Simulation summary

compound & symmetry & system & method & remark & result & observed \\
\hline
VS2 & - & nanosheet & HSE06 & - & net moment 0.33 μB per atom & - \\
SbTe & P6_3/mmc, no. 194 & started as NiAs type & PBE & doubtful: it includes the strain energy of another functional's geometry & energy relative to the P-3m1 structure 205.2 meV/atom & - \\
GeBiSb3Te7 & P3m1 & - & rVV10 & - & volume 33.6 Å³ per atom & - \\
Y2Ga2AlInN6 & P1 & +0.8% biaxial strain in the (001) plane & r²SCAN & - & hole mass (harmonic mean over directions) 1.518 m_e & - \\
KO3Br & R3m, no. 160 & - & GW (G₀W₀@PBE) & doubtful: the step to a band edge, which was taken from another method's bands, may not hold here & calculated band gap 6.12 eV & - \\
Si2GeC & P6_3mc, no. 186 & +1.5% biaxial strain in the (0001) plane & LDA & - & density of states at the Fermi level 0.179 states/eV per atom; energy relative to the unstrained cell 4.164 meV/atom; mean in-plane stress, positive in tension 3.144 GPa & - \\
BaHfTi2O7 & Imma, no. 74 & at 12 GPa & r²SCAN & - & lattice constant a 6.774 Å; lattice constant b 7.260 Å; lattice constant c 10.38 Å; density 6.811 g/cm³; mean distance to the nearest neighbour 1.983 Å; shortest distance from Ti to its first shell of neighbours 1.816 Å & - \\
Ga3ScO6 & R3, no. 146 & on the lattice of Ga3AlO6 & PW91 & - & mean electron mass 0.34 electron masses & - \\
CsPt2Te3 & R-3m & - & HSE06@PBE & - & calculated smallest direct gap 1.097 eV & - \\
TiTaNbCo9 & P4mm, no. 99 & -1% biaxial strain in the (001) plane & PBEsol & - & density of states within about 0.4 eV of the Fermi level 1.151 states/eV per atom & - \\
wurtzite AlP & - & - & LDA & - & lowest optical phonon at the zone centre (negative if imaginary) 99.81 cm⁻¹; mean electronic relative permittivity 8.415 & AlP (F-43m): electronic permittivity = 7.54 \\
Cd3ZnSe4 & P2_1, no. 4 & +1% uniaxial strain along [001] & PBEsol & - & volume 26.7 Å³ per atom & - \\
Zn2GaAl3O8 & Cm, no. 8 & - & PBE0@PBE & - & calculated band gap 4.82 eV & - \\
NaAgSe & P4/nmm & - & WC & - & energy of formation -0.64 eV per atom & - \\
hcp Fe & P63/mmc & - & EAM (force field) & not the ground state & volume 11.9 Å³ per atom & Fe (Im-3m): volume = 11.73 Å³/atom (diffraction) \\
CaAgGaSb2 & P3m1, no. 156 & -2% biaxial strain in the (0001) plane & LDA & - & density of states within about 0.2 eV of the Fermi level 0.293 states/eV per atom & - \\